MgCr2O4 (space group I41/amd) was studied in LDA, where its net spin moment equals 0.00 μB/atom. In the lab, Fe0.5Ni0.5 (alloy, Fm-3m) shows a saturation moment per atom of 1.65 μB (magnetisation). tetrataenite (NiFe) was studied in PBE, where its net spin moment equals 1.58 μB/atom. Within PBE, CaVPt (space group Pbcm) is found to have a net spin moment of 0.00 μB/atom. A sheet of SbVTe4 (+3% uniaxial strain in its plane, at right angles to a shortest lattice vector, other dimensions held) was studied in PBEsol, where its net spin moment equals 0.15 μB/atom. Within LDA, B2 GdAg (space group Pm-3m) is found to have a net spin moment of 3.55 μB/atom. Fe6Co5Ni (space group Pmmm) was studied in PBEsol, where its net spin moment equals 2.14 μB/atom. MnScBa3O6 (space group C2/c) was studied in PBE+U, where its net spin moment equals 0.36 μB/atom. CrInO3 (space group Pna21) (spins antiparallel between neighbouring (010) planes) was studied in PBE, where its net spin moment equals 0.00 μB/atom. Fe2Li4O5 (space group C2/c) was studied in PBE+U, where its net spin moment equals 0.00 μB/atom. CoFeB2 (space group P21/m) ([100], [010] shear strain component = +2.4%) was studied in PBEsol, where its net spin moment equals 0.25 μB/atom. Within PBE, Ir3Fe (space group Pm-3m) (remark: not the ground state) is found to have a net spin moment of 0.79 μB/atom. Within PBEsol, CoMnS2 (space group R-3m) (+1% uniaxial strain parallel to [0001]) is found to have a net spin moment of 1.10 μB/atom. Ni9Fe2Mn (space group P4/mmm) (ε_biax = +1.6% in the (001) plane, all other strains zero) was studied in PBEsol, where its net spin moment equals 1.21 μB/atom. Cr4AlAuS8 (space group F-43m) (spins antiparallel between neighbouring (001) planes) was studied in mBJ, where its net spin moment equals 0.00 μB/atom. Within PBEsol, CrVAs2 (space group P-3m1) is found to have a net spin moment of 0.78 μB/atom. Within PBE+U, EuSb2S4 (space group Pnma) is found to have a net spin moment of 1.00 μB/atom. Within PBE, FeCoNi2 (space group Pmma) is found to have a net spin moment of 1.36 μB/atom. Within LDA, Ni3TeO6-type Mn2ScSbO6 (remark: not the ground state) is found to have a net spin moment of 1.00 μB/atom. In experiments on unstrained CeSb (field-aligned paramagnetic phase above the 1/3 plateau, Fm-3m), the saturation moment per atom is 1 μB (single crystal, SQUID magnetometry). rock-salt CeSb (biaxial ε∥ = -1%, (001) plane) was studied in PBEsol, where its net spin moment equals 0.36 μB/atom. PdFe3 (space group P-6m2) was studied in revPBE, where its net spin moment equals 2.01 μB/atom. Within PBEsol, VTiO4 (space group P-421m) (+1.5% uniaxial strain parallel to [110]) is found to have a net spin moment of 0.17 μB/atom. Within WC, SnFeMo (space group P63/mmc) is found to have a net spin moment of 0.00 μB/atom. Within MS2, FeVB (space group P-62m) (remark: doubtful) is found to have a net spin moment of 0.21 μB/atom. Within r²SCAN+D3(BJ)-ATM, Pt2ErSi2 (space group I4/mmm) is found to have a net spin moment of 0.57 μB/atom.